Calculated properties

crystal & symmetry & system & functional & remark & result & experimental value \\
\hline
TaNb4N5 & Cm & -1% uniaxial strain along [001] & DFT (PBE) & - & theoretical band gap 0.0 eV & - \\
monoclinic RuCo₂NiSi₈ & Cm & -1% uniaxial strain along [001] & PET-OMat-S (machine-learned potential) & - & mean atomic volume 14 A^3/atom & - \\
NbWMo2 & Fm-3m & - & DFT (PBEsol) & - & compression modulus 270 GPa & - \\
trigonal ZrSnTe₄ & P-3m1 & - & rVV10 & - & formation energy from the elements -0.4 eV per atom & - \\
Ga3AsSb2 & I-4m2 & - & PET-OMAD-S (machine-learned potential) & - & mean atomic volume 27 A^3/atom & - \\
rhombohedral potassium metaniobate & R3m & -2% uniaxial strain along [0001] & DFT (PBE) & - & static k value 33 & unstrained KNbO3 (Amm2): static permittivity 1000 (component relevant to r42) \\
Mg3GeO4 & Cm & +1.5% biaxial strain in the (010) plane & rev-vdW-DF2 & - & strain energy E_s 2.165 meV/atom; mean in-plane normal stress in the tension-positive convention 2.294 GPa & - \\
cubic Hf₃InN₄ & Pm-3m & - & DFT (PBE) & - & lowest optical phonon frequency at Γ (imaginary shown as negative) 118.5 1/cm & - \\
La2LuAlO6 & C2/m & +1.6% uniaxial strain along [001], other dimensions held & PBE+D3 & - & directionally averaged hole effective mass (harmonic mean) 1.378 mₑ; strain energy E_s 3.373 meV/atom; uniaxial stress σ (positive in tension) 5.074 GPa & - \\
trigonal Sn₂GePb & P3m1 & - & PET-OMAD-S (machine-learned potential) & - & G_Hill 14.22 GPa; Hill-averaged Young's modulus 38.16 GPa; stiffness matrix element C11 60.43 GPa; stiffness matrix element C12 31.04 GPa; stiffness matrix element C13 26.70 GPa; stiffness matrix element C33 73.67 GPa & - \\
orthorhombic ordered W₀.₅Mo₀.₅N & Pmm2 & +6.75% shear strain between [010] and [100] & DFT (PBEsol) & - & electronic density of states near the Fermi level (within about 0.2 eV) 0.531 states/eV per atom; average Fermi velocity 5.178 10⁵ m/s; strain energy E_s 18.61 meV/atom; shear stress τ 8.529 GPa & - \\
zinc-blende InP & F-43m & - & DFT (PBEsol) & - & G_Hill 32.36 GPa; Hill-averaged Young's modulus 83.57 GPa; stiffness matrix element C11 94.56 GPa; stiffness matrix element C12 52.82 GPa; stiffness matrix element C44 43.42 GPa & shear modulus 34 GPa, Young's modulus 92 GPa (zincblende, single crystal, 300 K, any direction within (111) plane, derived from measured elastic constants, ultrasound velocity), C11 101.1 GPa (298 K), C12 57.6 GPa (cubic ZnS structure), C44 46 GPa (single crystal, 298 K) \\
hexagonal molybdenum monoarsenide & P6₃/mmc & - & PET-OMat-S (machine-learned potential) & - & mean atomic volume 16 A^3/atom & - \\
orthorhombic LaHfNO₂ & I2₁2₁2₁ & - & DFT (LDA) & - & theoretical band gap 2.4 eV & LaHfNO2 (Pnma): band gap 3.35 eV \\
cubic FeCu₂ & Fm-3m & - & DFT (r2SCAN) & - & formation energy from the elements 0.7 eV per atom & - \\
SnBiSbTe4 & - & sheet, +3% uniaxial strain in its plane, at right angles to a shortest lattice vector & DFT (PBE) & - & directionally averaged hole effective mass (harmonic mean) 0.382 mₑ; strain energy E_s 4.627 meV/atom; σ_2D (uniaxial, tensile positive) 2.053 N/m & - \\
B1 yttrium monosulphide & - & - & MACE-MPA-0 (machine-learned potential) & - & mean atomic volume 21 A^3/atom & volume 20.65 Å³/atom (diffraction) \\
orthorhombic ordered W₀.₅Mo₀.₅S₃ & Amm2 & +1.5% biaxial strain in the (001) plane & rVV10 & - & mean atomic volume 23 A^3/atom & - \\
rhombohedral CaCeFe₂O₆ & R32 & at 2 GPa & DFT (PBE) & - & theoretical band gap 0.0 eV & - \\
trigonal copper scandium oxide & P3m1 & on the lattice of CuGaO2 & DFT (PBE) & doubtful & electronic density of states near the Fermi level (within about 0.2 eV) 0.196 states/eV per atom & - \\
orthorhombic CoRhPt₂Cu₂ & Pmm2 & on the lattice of CoRhNi2Cu2 & DFT (PBEsol) & - & net magnetization 0.4 μB/atom & - \\
monoclinic Cs₂Zn₂Sb₂SeS₅ & Cm & - & HSE06@PBE & - & theoretical band gap 1.5 eV & - \\
rhombohedral Li₄AsCl & R-3m & - & PET-OMat-S (machine-learned potential) & - & lowest optical phonon frequency at Γ (imaginary shown as negative) -71.96 1/cm & - \\
monoclinic NbMo₃N₄ & C2/m & - & PET-OMAD-S (machine-learned potential) & - & compression modulus 327 GPa & - \\